At the PBEsol, Reuss's bound at 300 K level, Tc₃Zr₃Si₂B in P6̄2m, #189 shows a Reuss-averaged bulk modulus at 300 K (PBEsol) of 201 GPa.

According to PBEsol, Reuss's bound at 300 K, Cr₂ThB₆ in Immm, #71 has a Reuss-averaged bulk modulus at 300 K (PBEsol) of 248.6 GPa.

According to PBEsol, Reuss's bound at 300 K, V₂MgCN₂ in P3̄m1, #164 has a Reuss-averaged bulk modulus at 300 K (PBEsol) of 247.9 GPa.

According to PBEsol, Reuss's bound at 300 K, NaDyPb2 in P4/mmm has a Reuss-averaged bulk modulus at 300 K (PBEsol) of 32 GPa.

According to PBEsol, Reuss's bound at 300 K, Ba2HgBi in Fm-3m has a Reuss-averaged bulk modulus at 300 K (PBEsol) of 27.1 GPa.

At the PBEsol, Reuss's bound at 300 K level, rocksalt scandium antimonide shows a Reuss-averaged bulk modulus at 300 K (PBEsol) of 70 GPa. Measurements on ScSb (Fm-3m) find a bulk modulus of 58 GPa.

According to PBEsol, Reuss's bound at 300 K, Ga₃NiEr₂ in Cm, #8 has a Reuss-averaged bulk modulus at 300 K (PBEsol) of 90.2 GPa.

At the PBEsol, Reuss's bound at 300 K level, BaIrIn4 in Pmma shows a Reuss-averaged bulk modulus at 300 K (PBEsol) of 53.6 GPa.

At the PBEsol, Reuss's bound at 300 K level, hexagonal rhenium diboride shows a Reuss-averaged bulk modulus at 300 K (PBEsol) of 339 GPa. In the lab, it shows a bulk modulus of 334 GPa.

At the PBEsol, Reuss's bound at 300 K level, Rh₉Ti in P4/m, #83 shows a Reuss-averaged bulk modulus at 300 K (PBEsol) of 267.1 GPa.

According to PBEsol, Reuss's bound at 300 K, zincblende magnesium selenide has a Reuss-averaged bulk modulus at 300 K (PBEsol) of 47 GPa. When MgSe (Fm-3m) is measured, the bulk modulus is 62.8 GPa (powder, energy-dispersive X-ray diffraction under pressure).

According to PBEsol, Reuss's bound at 300 K, Al₄CS₄ in I4̄, #82 has a Reuss-averaged bulk modulus at 300 K (PBEsol) of 63.8 GPa.